With r2SCANh, we obtain for Yb2Ni12P7 (#174) a mean atomic volume of 12.0 Å^3/atom. In experiments on it, the volume is 12.36 Å³/atom (diffraction).
Calculations on AgBiP2Se6 (#148) with PBEsol yield a lattice constant a of 6.605 angstrom and a unit-cell edge length c of 39.924 angstrom. As measured, AgBiP2Se6 (R-3) has a = 6.652, c = 39.615 Å (single crystal, 298 K, single-crystal X-ray diffraction).
With PBE, we obtain for niobium tin carbide MAX phase a lattice constant a of 3.264 angstrom and a unit-cell edge length c of 13.913 angstrom. In the lab, Nb2SnC (P63/mmc) shows a = 3.241, c = 13.802 Å.
Calculations on Be (P63/mmc) with LAK yield a lattice constant a of 2.266 angstrom and a unit-cell edge length c of 3.565 angstrom. Experiment gives it a = 2.286, c = 3.583 Å (hcp, 291 K).